First-principles data

(10-10) SrMg2FeH8 surface (space group P-3m1, #164), 3.9-Å-thick slab; HSE06 (remark: doubtful); VBM depth below vacuum: 5.24 eV
(0001) α-quartz silicon dioxide surface (space group P3_221, #154), 5.5-Å-thick slab; PBE+D3(BJ); calculated lowest direct band-gap energy E_dir: 3.972 eV; vs observed: bulk SiO2 (P42/mnm): optical gap 8.75 eV (single crystal, 290 K, optical absorption threshold)
Zr3Ni3Sb4 (space group I-43d, #220), Ni_Zr (q = 0) defect, 40-atom cell, chemical potentials of the pure elements; LDA (remark: doubtful: it includes the strain energy of another functional's geometry); ΔEf: 4.10 eV
Ti3Cr2N5 (space group C2/m, #12); PET-OMat-S (machine-learned potential); bulk modulus B: 238 GPa
(10-10) Pt2Al3 surface (space group P-3m1, #164), 7.3-Å-thick slab; PBEsol (remark: doubtful); N(E) within ~0.2 eV of EF: 0.268 states/eV per atom
(1 0 0) ordered Ga0.5Al0.5As surface (space group Pmn2_1, #31), 4.0-Å-thick slab; PBEsol; electron affinity χ: 3.78 eV
InAl2Sb3 (space group P3m1), (11-20) surface, 4.5 Å film; PBEsol+D3; calculated lowest direct band-gap energy E_dir: 1.432 eV
CaPbTe2 (space group R-3m); RPBE; hole effective mass (harmonic mean over directions): 0.251 m0
WMoTe4 (space group Cm), sheet, 2 layers; PET-OMat-S+D3(BJ) (machine-learned potential); cleaving energy: 0.59 J m⁻²
(11-20) Al2NP surface (space group P3m1, #156), 5.2-Å-thick slab; LDA; VBM depth below vacuum: 5.49 eV
InAlO3 (space group R32, #155); PBE; me*: 0.25 m0
(1 0 0) ordered CdSe0.5S0.5 surface (space group Pmn2_1, #31), 6.4-Å-thick slab; revTPSS; calculated Eg: 1.80 eV
ordered InSe0.5S0.5 (space group R3m, #160), free-standing 2D crystal, layer count 4; LDA (remark: doubtful); VBM depth below vacuum: 6.09 eV
(11-20) WC-type niobium mononitride surface, 8.8-Å-thick slab; PBE; N(E) within ~0.2 eV of EF: 0.555 states/eV per atom
SnPbSi4C3Ge3 (space group Cm, #8); PET-OMat-S (machine-learned potential) (remark: doubtful: the cell and its end members may not have kept one structure); enthalpy of mixing ΔH_mix from the Cm end members Sn2Si4C3Ge3 and Pb2Si4C3Ge3: 44.30 meV per atom
ordered Ga0.5Al0.5N (space group R3m, #160), Ga_Al (q = 0) defect, 28-atom cell, chemical potentials of the pure elements; AM05 (remark: doubtful: it includes the strain energy of another functional's geometry); ΔEf: 1.64 eV
TeSe (space group P2, #3), V_Se (q = 0) defect (next to 1 Se and 1 Te), in the selenium-rich limit, using a cell of 24 atoms; r²SCAN+D4 (remark: doubtful: it includes the strain energy of another functional's geometry); ΔEf: 1.09 eV
SnGe2 (space group C2/m); PET-MAD-S 1.6 (machine-learned potential); V/N: 26.9 Å³/atom
Co4GeSi3 (space group Pm); PET-OMat-S (machine-learned potential); V/N: 12.1 Å³/atom
Zr2SnMoTe8 (space group P2/m, #10); HSE03 (remark: not the ground state); net magnetic moment μ: 0.12 μB/atom
YScInN3 (space group Cm, #8), C_N defect (site 2 of 6), sublattice concentration 1/12; rSCAN; total magnetic moment per cell: 1 μ_B; maximum local spin moment: 0.267 μ_B
Pt4SeS7, sheet; PBEsol (remark: doubtful); electron affinity χ: 4.68 eV
ordered In0.25Ga0.75Se (space group Cm, #8), free-standing 2D crystal, 1-layer; LDA; calculated lowest direct band-gap energy E_dir: 1.793 eV
(11-20) CaCdZnSb2 surface (space group P3m1, #156), 4.5-Å-thick slab; PBEsol; surface energy σ: 0.49 J m⁻²
Sb2S2Te (space group Cm); PBE+D3(BJ); V/N: 25.9 Å³/atom
Pb2HfRuO6 (space group P4/mmm, #123); PBE (remark: doubtful); N(E) within ~0.4 eV of EF: 0.294 states/eV per atom; maximum local spin moment: 1.352 μ_B
iron diarsenide (space group Pnnm, #58), Si_As defect, sublattice concentration 1/16; PBEsol; unit-cell edge length a: 5.267 Å; b-axis length: 5.900 Å; cell parameter along the c axis: 2.827 Å; average of the 4 shortest interatomic distances from the doping site: 2.369 Å; ΔV_atom/V_atom: -0.420 %
lanthanum yttriate (space group P3m1, #156), V_Y (q = 0) defect, 30-atom supercell; r2SCAN; total magnetic moment per cell: 3.001 μ_B; maximum local spin moment: 0.586 μ_B
(1 0 0) Hf3C2N surface (space group C2/m, #12), 20.5-Å-thick slab; PBE (remark: doubtful: it includes the strain energy of another functional's geometry); surface energy σ: 1.56 J m⁻²
(1 0 0) SrBiO2I surface (space group Cmcm, #63), 8.8-Å-thick slab; PBEsol; VBM depth below vacuum: 5.65 eV
Ti3MoN2 (space group C2); r2SCAN; V/N: 12.5 Å³/atom
Co2NiSi6 (space group P-3m1, #164), As_Si defect (next to 4 Co), 16.7% As substitution; PBEsol; N(E) within ~0.4 eV of EF: 0.214 states/eV per atom